{"compound": "GaIn2As2Sb(010)", "space_group": "Imm2", "system": "6.5 Å film", "method": "DFT-PBE", "EA [eV]": 4.20}
{"compound": "indium antimonide(110)", "system": "11.4 Å film", "method": "DFT (LDA)", "EA [eV]": 4.19, "measured": "electron affinity 4.59 eV (single crystal, (110) face, photoelectric threshold minus gap)"}
{"compound": "1T-Sc2CCl2", "system": "2D slab, 1 layer", "method": "DFT (LDA)", "EA [eV]": 5.33}
{"compound": "CSi7(010)", "space_group": "Cm", "system": "3.6 Å film", "method": "PW91", "EA [eV]": 4.31}
{"compound": "AuKS(100)", "space_group": "Cmcm", "system": "12.5 Å film", "method": "HSE06@PBE", "EA [eV]": 2.16}
{"compound": "ordered CdI1.5Cl0.5", "space_group": "R-3m", "system": "2D slab, 3 layers", "method": "MS2", "EA [eV]": 4.16}
{"compound": "zinc-blende tin carbide(110)", "system": "7.1 Å film, hydrogen-capped", "method": "PBE+D3", "EA [eV]": 2.42}
{"compound": "wurtzite indium arsenide(11-20)", "system": "8.7 Å film", "method": "DFT-PBE", "EA [eV]": 4.08, "measured": "InAs (F-43m): electron affinity 4.9 eV"}
{"compound": "gallium selenide", "system": "2D slab", "method": "PBEsol+D3", "EA [eV]": 3.90}
{"compound": "fluorite-type lead(II) fluoride(111)", "system": "13.8 Å film", "method": "TPSS", "EA [eV]": 2.14}
{"compound": "ordered Ge0.4Si0.6(001)", "space_group": "C2/m", "system": "10.6 Å film, hydrogen-capped", "method": "AM05", "EA [eV]": 3.46}
{"compound": "ZnCd2Te3(11-20)", "space_group": "P3m1", "system": "4.6 Å film", "method": "DFT-PBE", "EA [eV]": 3.40}
{"compound": "InGaSe2", "space_group": "Cm", "system": "sheet, 2 layers", "method": "r2SCAN+rVV10", "remark": "doubtful", "EA [eV]": 3.75}
{"compound": "Cd2HgS2Se", "space_group": "P3m1", "system": "(11-20) surface, 8.5 Å film", "method": "HSE06@PBE", "EA [eV]": 4.42}
{"compound": "Cd3Hg2SeTe4", "space_group": "I-4m2", "system": "(100) surface, 4.6 Å film", "method": "DFT-PBE", "EA [eV]": 3.79}
{"compound": "YScN2", "space_group": "P4/mmm", "system": "(110) surface, 4.7 Å film", "method": "AM05", "EA [eV]": 2.23}
{"compound": "rock-salt BaSe", "space_group": "Fm-3m", "system": "(110) surface, 4.7 Å film", "method": "DFT-PBE", "EA [eV]": 1.81, "measured": "BaSe (cubic, Fm-3m): electron affinity 0.95 eV (298 K)"}
{"compound": "alpha-PbO2-type tin dioxide(001)", "system": "5.2 Å film", "method": "DFT-PBEsol", "EA [eV]": 6.39, "measured": "SnO2 (P42/mnm): electron affinity 4.9 eV"}
{"compound": "ordered Ge0.5Si0.5O2(100)", "space_group": "Pmn21", "system": "4.2 Å film", "method": "DFT-PBEsol", "EA [eV]": 6.92}
{"compound": "PtZr2Se2S4", "system": "2D slab", "method": "DFT (LDA)", "EA [eV]": 5.16}
{"compound": "sodium zinc antimonide", "system": "slab model of the (100) surface, about 9 Å thick, with Mg for the outermost Zn", "method": "HSEsol", "EA [eV]": 2.98}
{"compound": "aluminum nitride", "system": "slab model of the (11-20) surface, about 11 Å thick, with In for the outermost Al", "method": "DFT-PBE", "EA [eV]": 3.76}
{"compound": "InBAlAs3(100)", "space_group": "Imm2", "system": "3.8 Å film", "method": "hybrid DFT (HSE06)", "EA [eV]": 3.56}
{"compound": "tungsten ditelluride", "system": "2D slab, under +1% of biaxial strain in its plane", "method": "DFT (r2SCAN)", "EA [eV]": 3.60}